Calculated properties

Compound; Symmetry; Case; Theory; Theoretical energy gap [eV]; experiment
ZrScRh10; #12; uniaxial strain ∥ [100]: -2.25%, transverse dimensions constant; optB88-vdW; 0.00; -
Mg2Si; #225; biaxially strained by +1% in the (001) plane; LC-ωPBE; 4.24; unstrained Mg2Si (antifluorite, Fm-3m): band gap = 0.77 eV (0 K)
ScAuO2; #166; +3% biaxial strain parallel to (0001), zero out-of-plane strain; HSE06; 3.21; -
Ge4C; R3m; -; optB88-vdW; 0.00; -
PbTe; #11; external pressure of 1.5 GPa; r²SCAN; 1.01; PbTe (rock salt, Fm-3m) at ambient pressure: band gap = 0.19 eV (4 K, earlier experiment)
LiVO3; #8; -; r²SCAN; 3.06; LiVO3 (C2/c): band gap = 3.1 eV (powder, 295 K, diffuse reflectance)
SrLaZn2Sb2; #164; -; PBEsol; 0.00; -
Ti3C2V; P63/mmc; -; r²SCAN; 0.00; -
SrCaZrPbO6; #146; uniaxial [1-100] strain of +1.6%; GW (G₀W₀@PBEsol); 3.57; -
Ti2RuMoN4; #187; -; PBEsol; 0.00; -
NaInSe2; #164; biaxially strained by -1% in the (0001) plane; HSE06; 1.98; -
LuScZnIn; I4/mmm; +3% biaxial strain in the (110) plane; LDA+SOC; 0.00; -
Zn2GaNO2; #36; -; vdW-DF3-opt2; 1.10; -
Cd6S4TeSe; #8; -; HSE06; 1.88; -
Pb2BiNbO6; #12; -; HSE06; 2.73; -
Ba3SrGa4Si4; P-6m2; -; WC; 0.00; -
ordered Co3Si0.5Ge0.5; #225; -; BLYP; 0.00; -
TiMnRhSn; #216; -; HISS+SOC; 0.94; -
H3OI; #160; in the unit cell of H3OBr; DD-RSH-CAM; 6.62; -
Co3ZnAl2; #123; -; PBEsol; 0.00; -
wurtzite ZnTe; -; uniaxial [11-20] strain of -1.5%; HSE06; 2.21; ZnTe (P63mc): band gap = 2.3 eV (nanostructure, micro-photoluminescence of single nanowires at room temperature)
Pd3Mg; R-3m; -; PBEsol+DMFT; 0.00; -
CaZnCu; P4/nmm; -; r²SCAN; 0.00; -
VPd2Zn; P4/mmm; on the lattice of VPd2Au; HSE06; 0.00; -